Simulation summary

With PET-MAD-S 1.6 (machine-learned potential), we obtain for NbTaWMo (Pmmm) a bulk modulus of 161 GPa.
With HSE12s, we obtain for Co₂Y₂SiGe (Imma) a bulk modulus of 97 GPa.
Calculations on CrPb₂SbO₆ (C2/m) with r2SCAN yield a bulk modulus of 173 GPa.
Calculations on Cd2GeSiSb4 (I-4) with PBEsol yield a bulk modulus of 49 GPa.
Calculations on Mg2PbGeN4 (Pmn21) with PET-OMat-S (machine-learned potential) yield a bulk modulus of 118 GPa.
Calculations on In₄AsBi₃ (Pmm2) with PBEsol yield a bulk modulus of 39 GPa.
Calculations on V₂TaN₃ (P4/mmm) with MACE-MPA-0 (machine-learned potential) yield a bulk modulus of 254 GPa.
Calculations on KLi2PS4 (I-42m) with PBEsol yield a bulk modulus of 31 GPa.
Calculations on ordered Hf₀.₂₅Ti₀.₇₅S₂ (R3̄m) with PET-OMAD-S (machine-learned potential) yield a bulk modulus of 48 GPa.
Calculations on LiRhS2 (P-3m1) with PBEsol yield a bulk modulus of 75 GPa.
Calculations on Sn₃AlV₄Ta₄ (P2/m) with PBEsol yield a bulk modulus of 178 GPa.
Calculations on ZnAu2Sn (Pm) with SevenNet-l3i5 (machine-learned potential) (remark: doubtful: it relaxed to a cell whose proportions differ from the given one's by over 8%) yield a bulk modulus of 73 GPa.
With PBEsol, we obtain for AlB₃PAs₃ (Pm) a bulk modulus of 117 GPa.
Calculations on CoAuS₂ (P6₃/mmc) with PET-MAD-S 1.6 (machine-learned potential) yield a bulk modulus of 109 GPa.
Calculations on SnCaTe₂ (P4/mmm) with SevenNet-l3i5 (machine-learned potential) yield a bulk modulus of 33 GPa.
With HSE06, we obtain for PtNb (P4/mmm) a bulk modulus of 256 GPa.
Calculations on antifluorite Mg2Ge (Fm-3m) with PBEsol yield a bulk modulus of 53 GPa. Experimentally, it has a bulk modulus of 54.6 GPa (single crystal, from measured single-crystal elastic constants).
With HSEsol, we obtain for W₂AlCuO₈ (C2/c) a bulk modulus of 171 GPa.
Calculations on CdMg₂P₂ (P3m1) with PET-OMAD-S (machine-learned potential) yield a bulk modulus of 64 GPa.
Calculations on MoZnN₂ (P6₃/mmc) with PBEsol yield a bulk modulus of 277 GPa.
Calculations on barium hexafluorotitanate (BaTiF₆) (Fm3̄m) with PBEsol yield a bulk modulus of 45 GPa.
Calculations on indium monoselenide (InSe) (Pnnm) with PBEsol (remark: doubtful: it relaxed to a cell whose proportions differ from the given one's by over 8%) yield a bulk modulus of 34 GPa. As measured, InSe (3-layer polytype, R3m) has a bulk modulus of 24 GPa (single crystal, single-crystal X-ray diffraction under pressure).
With PET-MAD-S 1.6+D3(BJ) (machine-learned potential), we obtain for BiAgLi₂Br₆ (R3) a bulk modulus of 26 GPa.
Calculations on MgAuPd2 (P4/mmm) with HSE06 yield a bulk modulus of 132 GPa.